Computed values

According to GGA-PBE, tetragonal perovskite potassium niobium oxide (+1.5% biaxial strain in the (001) plane) has an energy relative to the unstrained cell of 5.388 meV/atom and a mean in-plane stress, positive in tension of 4.257 GPa. At the LDA level, NiFe (C2/m, #12) (-1.5% biaxial strain in the (001) plane) shows a net magnetic moment of 1.61 μB per atom. As measured, unstrained Fe0.5Ni0.5 (alloy, Fm-3m) has a saturation moment per atom of 1.65 μB (magnetisation).